First-principles data

According to PET-MAD-S 1.6 (machine-learned potential), TiO2 in P42/nmc (at 2 GPa) has a lowest optical phonon at the zone centre (negative if imaginary) of -60.85 cm⁻¹. At the PBE+D3(BJ) level, BiAlSe₃ in No. 161 shows a mean electron mass of 0.38 m_e. At the PET-MAD-S 1.6 (machine-learned potential) level, rock-salt SnTe (+2.4% [110] uniaxial strain) shows an energy relative to the unstrained cell of 2.114 meV/atom and a uniaxial stress, positive in tension of 0.872 GPa. At the DFT-PBE level, CoV₂C₂ in No. 58 shows a largest spin moment on one atom of 0.000 μB. According to HSE03, Zn2SSe in P3m1 (+4.5% uniaxial strain along [11-20]) has a calculated band gap of 2.16 eV. At the rev-vdW-DF2 level, Ge2SSe in Pmn21 (+2.4% biaxial strain in the (010) plane) shows a calculated band gap of 1.11 eV. When unstrained Ge2SSe (alloy, Pnma) is measured, the band gap is 1.38 eV (polarised absorption and photoreflectance). According to DFT-PBE, PbAs2Nb2O9 in I4/mmm has an energy of formation of -1.78 eV/atom. According to DFT-PBE, YScAl₂N₄ in No. 25 (-2% (001) biaxial strain) (remark: doubtful) has a mean electron mass of 0.35 m_e. According to optB88-vdW, PtNiSi₂ in No. 31 (-3% [010] uniaxial strain) has a calculated band gap of 0.00 eV. At the DFT-r2SCAN level, YScAlN₃ in No. 44 (+1.2% (001) biaxial strain) (remark: doubtful) shows a mean electron mass of 0.34 m_e. At the PET-MAD-S 1.6 (machine-learned potential) level, MoNbN₂ in No. 123 shows a volume of 10.5 Å³/atom. According to DFT-r2SCAN, Au₄PbGeP₄ in No. 38 has a density of states within about 0.2 eV of the Fermi level of 0.321 states/eV per atom. At the RPBE level, ZnO in No. 216 shows a calculated band gap of 0.94 eV. Experiment gives it a band gap of 3.27 eV (zinc blende). At the DFT-PBEsol level, Pt₂PdNiSi₄ in No. 6 shows a shortest distance from Si to its first shell of neighbours of 2.335 Å and a longest distance from Si to its first shell of neighbours of 2.707 Å. According to DFT-PBEsol, MgAgSb in No. 216 (-1.2% (001) biaxial strain) has a density of 6.269 g/cm³, a mean distance to the nearest neighbour of 2.796 Å, a shortest distance from Sb to its first shell of neighbours of 2.796 Å, a longest distance from Sb to its first shell of neighbours of 2.796 Å and a strain normal to the (001) plane of 1.710 %. According to DFT-PBE, chalcopyrite CuInSe₂ (+4.5% [110] uniaxial strain) has a mean transverse strain of -1.401 %. According to PBE+D3(BJ), Bi₇Br₃ in No. 12 has a volume of 33.1 Å³/atom. According to BLYP, Ba₂Sc₄ZrTiO₁₂ in No. 6 (remark: doubtful) has a hole mass (harmonic mean over directions) of 1.855 m_e. At the DFT-PBEsol level, Be₃ZnTe₄ in No. 160 shows a density of 5.314 g/cm³, a mean distance to the nearest neighbour of 2.450 Å, a lattice constant a of 4.049 Å, a lattice constant c of 39.80 Å and a mean distance from the Te site to its 4 nearest neighbours of 2.484 Å. At the DFT-r2SCAN level, TlTe in No. 140 shows a volume of 33.6 Å³/atom. When it is measured, the volume is 32.37 Å³/atom (diffraction). At the DFT-PBE level, SrCaO2 in P-6m2 shows a lowest optical phonon at the zone centre (negative if imaginary) of 135.6 cm⁻¹. According to r2SCAN0, NaLaSn₂O₆ in No. 225 (pressurized to 5 GPa) has a calculated smallest direct gap of 5.164 eV. At the DFT-HSE06 level, YScInAlO6 in R3 (+3% uniaxial strain along [1-100], other dimensions held) shows a calculated smallest direct gap of 5.159 eV. At the DFT (LDA) level, YNi₂Al₃ in No. 191 shows a density of states within about 0.4 eV of the Fermi level of 0.480 states/eV per atom. At the DFT-PBEsol level, half-Heusler TiPtGe in No. 216 (+2.4% [001] uniaxial strain) shows a volume of 17.4 Å³/atom. At the DFT-PBEsol level, MoNi in No. 166 shows an energy of formation of 0.19 eV/atom. At the PW91 level, ZrMoPtSe₆ in No. 146 shows a net moment of 0.22 μB/atom. According to RPBE, Y₂CdSe₄ in No. 227 (pressurized to 1.5 GPa) has a hole mass (harmonic mean over directions) of 0.356 m_e. At the PBE+D3(BJ) level, Hf₃S₅Se in No. 156 (remark: doubtful) shows a lattice constant c of 17.47 Å. According to DFT-PBE, La5Pb3 in P63/mcm has an energy of formation of -0.57 eV/atom. Measurements on La5Pb3 (P63/mcm) find a formation enthalpy of -577 kJ/mol (300 K, direct isoperibol calorimetry). According to DFT-PBE, wurtzite CdTe has a shear modulus (Hill average) of 12.99 GPa, a Young's modulus (Hill average) of 34.69 GPa, an elastic constant C11 of 53.37 GPa, an elastic constant C12 of 28.33 GPa and an elastic constant C13 of 22.38 GPa. When CdTe (F-43m) is measured, the shear modulus is 14.2 GPa. When CdTe (cubic, F-43m) is measured, the Young's modulus is 36.52 GPa. At the DFT-PBE level, BaCaTi₂O₆ in No. 123 (keeping the BaCaZr₂O₆ lattice) shows a mean distance to the nearest neighbour of 2.231 Å and a mean distance from the Ti site to its 6 nearest neighbours of 2.090 Å.